First-principles data

C$_{7}$Hf$_{6}$Ti (R-3m), neutral H interstitial, 42-atom cell; HSE; density of states within about 0.4 eV of the Fermi level: 0.104 states/eV per atom
hafnium(IV) sulfide (HfS$_{2}$) (R-3m), 2D sheet, 3 layers; evGW0@PBEsol; calculated band gap: 2.24 eV; vs measured: bulk HfS2 (1T layered, P-3m1): band gap = 2.0 eV
BiIn$_{2}$Sb$_{3}$Te$_{9}$ (P1), neutral F interstitial, 30-atom cell; HSE06+D3(BJ); density of states within about 0.4 eV of the Fermi level: 0.253 states/eV per atom
C$_{2}$TeY$_{4}$ (P2$_{1}$/m), neutral C monovacancy, 28-atom cell; r²SCAN; mean outward shift of the defect site's first shell of neighbours: 0.120 Å; largest shift of a host atom: 0.181 Å
GeN$_{4}$SiZn$_{2}$ (I-42m), neutral Si monovacancy, 40-atom cell, from the pure elements; r²SCAN; formation energy: 10.50 eV
Ba2CaLaTe4 (P2/m); HSE; density of states within about 0.4 eV of the Fermi level: 0.279 states/eV per atom; shear modulus (Hill average): 21.90 GPa; Young's modulus (Hill average): 55.29 GPa; Poisson's ratio (Hill average): 0.263; longitudinal speed of sound in a polycrystal: 3.580 km/s; transverse speed of sound in a polycrystal: 2.031 km/s
AgF$_{6}$SnTl (P312), neutral Li interstitial, 27-atom cell; GGA-PBEsol; net spin moment of the cell: 1 μB; largest spin moment on one atom: 0.082 μB
wolframite-type magnesium molybdate, Sc dopant on a Mo site, 1 in 4; SCAN+rVV10; calculated gap between filled and empty levels: 0.917 eV
CaCoGe$_{2}$Pd (I-4m2), neutral Pd monovacancy, 25-atom cell; rVV10; density of states within about 0.4 eV of the Fermi level: 0.618 states/eV per atom; spin polarisation near the Fermi level: -0.49 %; net spin moment of the cell: 2.68 μB; largest spin moment on one atom: 0.816 μB
InNOZn (010) (Pmc2$_{1}$), 11.6 Å film; HISS+SOC; calculated band gap: 1.61 eV
orthorhombic silicon(IV) sulfide (Ibam), C dopant on a S site, 1 in 24; rVV10; substitution energy: 4.86 eV
Si3GeC2 (Cmc21); r²SCAN; electron effective mass: 0.31 electron masses
ordered CdSe$_{0.125}$Te$_{0.875}$ (Fmm2); r²SCAN; calculated widest gap near the Fermi level: 1.095 eV; calculated gap between filled and empty levels: 1.095 eV
CdHg$_{4}$S$_{4}$Se (P1); PET-OMAD-S (machine-learned potential); shear modulus (Hill average): 14.41 GPa; Young's modulus (Hill average): 39.82 GPa; highest zone-centre vibration of the computed cell: 276.9 cm⁻¹; energy of mixing from CdHg4Se5 and CdHg4S5 in the I-4 structure: 2.461 meV/atom; Poisson's ratio (Hill average): 0.382; longitudinal speed of sound in a polycrystal: 3.233 km/s
As$_{8}$HfTi$_{3}$W$_{4}$ (Cm); PET-OMAD-S (machine-learned potential); bulk modulus: 147 GPa
Mg$_{3}$PdPt, thin (001)-oriented layer, about 9 Å thick ({110} on the underlying tetragonal axes); HSE12s; work function: 4.09 eV
ordered Hg$_{0.4}$Zn$_{0.6}$Te (I-4m2); GGA-PBEsol; shear modulus (Hill average): 19.02 GPa; Young's modulus (Hill average): 50.23 GPa; elastic constant C11: 76.37 GPa; elastic constant C12: 24.25 GPa; elastic constant C13: 38.87 GPa
ordered Mg$_{0.5}$Zn$_{0.5}$Hf$_{2}$ (101) (P4/mmm), 12.2 Å film; r²SCAN; mean distance to the nearest neighbour: 2.963 Å; distance between the film's outermost nuclei: 11.05 Å; shortest distance between two atoms: 2.846 Å
L21 AlCo$_{2}$Fe, Cu dopant on a Fe site, 1 in 8; HSE (remark: doubtful: it includes the strain energy of another functional's geometry); substitution energy: 1.64 eV
Al$_{3}$CoLa$_{3}$Si$_{2}$ (10-10) (P-62m), 6.1 Å film; GGA-PBEsol; density of states within about 0.2 eV of the Fermi level: 0.951 states/eV per atom
mercury(II) sulfide (HgS) (Cmc2$_{1}$); GGA-PBEsol; shear modulus (Hill average): 15.76 GPa; Young's modulus (Hill average): 43.47 GPa; Poisson's ratio (Hill average): 0.379; longitudinal speed of sound in a polycrystal: 3.259 km/s; transverse speed of sound in a polycrystal: 1.439 km/s; elastic Debye temperature: 164.6 K; vs measured: HgS (cinnabar, P3121): longitudinal speed of sound = 2.4 km/s, transverse speed of sound = 1.27 km/s; HgS (phase not stated): Debye temperature = 152 K (calorimetric, extrapolated to 0 K)
Ag$_{4}$AuIn$_{7}$ (Amm2), neutral Au on the In site (10-fold site), 24-atom cell; HSE12s; density of states within about 0.4 eV of the Fermi level: 0.328 states/eV per atom
Mg2TiPd9 (P4/mmm); GGA-PBEsol; density of states within about 0.4 eV of the Fermi level: 0.832 states/eV per atom
Cr$_{3}$Nb$_{2}$Si (R-3m), neutral Cr monovacancy, 24-atom cell; GGA-PBEsol; density of states within about 0.4 eV of the Fermi level: 0.806 states/eV per atom
GeHgSe (P3m1), Zn dopant on a Hg site, 1 in 9; GGA-PBEsol; lattice constant a: 3.890 Å; lattice constant c: 5.272 Å; mean distance from the doped site to its 6 nearest neighbours: 2.638 Å; change in volume per atom: -0.686 %
CuBiIn4Se8 (R3m), neutral Se vacancy (next to 1 Cu and 3 In), 28-atom cell, from the pure elements; GGA-PBEsol; formation energy: 1.72 eV
potassium dioxodithiomolybdate (K$_{2}$MoO$_{2}$S$_{2}$) (C2/c), (001) surface plane, 8.2 Å film; r²SCAN; electron affinity: 3.40 eV
L10 titanium monoaluminide, Gd dopant on a Ti site, 1 in 16; r²SCAN (remark: doubtful); substitution energy: 1.02 eV
Al$_{2}$CaPd$_{3}$ (P6/mmm); SevenNet-0 (machine-learned potential); elastic constant C44: 38.93 GPa; Poisson's ratio (Hill average): 0.339; longitudinal speed of sound in a polycrystal: 4.947 km/s; transverse speed of sound in a polycrystal: 2.442 km/s; elastic Debye temperature: 310.9 K
Al$_{4}$Ga$_{4}$Mg$_{5}$ (P-1), neutral Ga monovacancy, 26-atom cell, from the pure elements; GGA-PBEsol; formation energy: 0.95 eV
GaMg$_{2}$MnN$_{4}$ (110) (Pmn2$_{1}$), 8.5 Å film; HSE; magnetic moment: 0.25 μB per atom
Bi$_{2}$PbPo$_{4}$ (R-3m); r2SCAN+rVV10; lattice constant a: 4.544 Å; lattice constant c: 42.98 Å; density: 9.469 g/cm³; mean distance to the nearest neighbour: 3.213 Å; mean spacing of the layers: 14.33 Å